Measurements on CdI2 (P-3m1) find a band gap of 3.48 eV (an indirect gap, at 77 K, by optical absorption, on a single crystal). When a two-dimensional (2D) nanosheet of 2H-CdI2 (1 layer thick) is calculated with rev-vdW-DF2, the calculated band-gap energy is 2.34 eV.

We ran GGA-PBEsol on a (100)-oriented surface of Mg2SnSiAs4 (I-4, #82) (12.0 Å thick layer) and found that its CBM depth below vacuum is 3.97 eV.

When InAl2PSb2 (Imm2, #44) is calculated with HSE, the bulk elastic modulus is 60 GPa.

We ran r²SCAN on a neutral W vacancy (3-fold site) in TaNbW2C3 (R3m) (28-atom cell, from the pure elements) and found that its energy of formation is 1.91 eV.

We ran optB88-vdW on Au3SnBi2 (Fmmm, #69) and found that its calculated band-gap energy is 0.00 eV.

When a neutral Zr vacancy in ZrTi4N2 (R-3m) (28-atom cell, from the pure elements) is calculated with r²SCAN (remark: doubtful: the cell, or its vacuum, may be too small for this result), the energy of formation is 1.12 eV.

When a (001)-oriented surface of PdAg2 (I4/mmm, #139) (11.8 Å thick layer) is calculated with EAM (force field), the surface energy σ is 0.88 J/m2.

We ran LDA+U on Ca2MnBr6 (C2/m, #12) and found that its largest local spin magnetic moment μ_spin is 4.603 μB.